Simulation summary

With PBE, we obtain for a (11-20)-oriented surface of rhombohedral NiAgAl2 [R3m, No. 160] (slab thickness = 8.6 Å) a workfunction of 4.21 eV.
Calculations on tetragonal ordered Hf2.5Zr0.5N4 [I-4, No. 82] with PBEsol yield a calculated density of 8.523 g/cm^3, a mean distance to the closest neighbouring atom of 2.043 angstrom, an average bond length from Hf to its 4 closest atoms of 2.045 angstrom and an average bond length from Zr to its 4 closest atoms of 2.061 angstrom.
With PBEsol, we obtain for a (11-20)-oriented surface of hexagonal Ti2AlN [P6_3/mmc, No. 194] (slab thickness = 7.4 Å) a mean distance to the closest neighbouring atom of 2.186 angstrom, a film thickness (nucleus to nucleus) of 5.851 angstrom and a smallest interatomic separation of 1.930 angstrom.
With PBEsol, we obtain for Pt2Mo-type VNi2 a volume of 11.0 Å3/atom. When VNi2 (Immm) is measured, the volume is 11.57 Å³/atom (diffraction).
With LDA, we obtain for the (110) surface of chalcopyrite AgInS2 [I-42d] (6.3 Å film) a surface energy of 0.56 J/m2.
With WC, we obtain for a (001)-oriented surface of B1 zirconium mononitride (slab thickness = 20.4 Å) a computed energy gap of 0.00 eV. Experimentally, bulk ZrN (Fm-3m) has a band gap of 0 eV (a metal, no gap).
With PBE, we obtain for bct elemental silicon [I4/mmm, No. 139] (remark: doubtful: the gap is so narrow that the bands may be inverted) a hole eff. mass (directional harmonic avg.) of 0.263 mₑ. Experimentally, Si (Fd-3m) has a hole mass of 0.55 m_e (density-of-states).
With PBE, we obtain for As substituting for Se in a sheet of Al2SeS (1 in 9) (remark: doubtful: it includes the strain energy of another functional's geometry) a substitution energy of 2.06 eV.
With PET-MAD-S 1.6+D3(BJ) (machine-learned potential), we obtain for monoclinic ordered Hf0.25Zr0.75SnS4 [P2/m, No. 10] a G_VRH of 27.32 GPa, an aggregate Young's modulus Y (VRH) of 68.06 GPa, a highest zone-center phonon frequency of the computed cell of 340.8 cm⁻¹, an energy of mixing ΔE_mix (reference states: ZrSnS4 and HfSnS4, both in space group Imma) of -0.575 meV atom⁻¹, a Poisson's ratio νH in the Hill approximation of 0.246 and a longitudinal sound velocity vl (polycrystalline) of 4.346 km s⁻¹.
With LDA, we obtain for monoclinic ordered Al0.5In0.25Ga0.25N [Pm, No. 6] a volume of 11.6 Å3/atom.
With LDA, we obtain for the (010) surface of WMo [Cmmm] (11.1 Å film) a workfunction of 4.60 eV.
Calculations on a (010)-oriented surface of monoclinic hafnium dioxide (slab thickness = 7.8 Å) with AM05 (remark: doubtful: it includes the strain energy of another functional's geometry) yield a surface energy of 2.57 J/m2.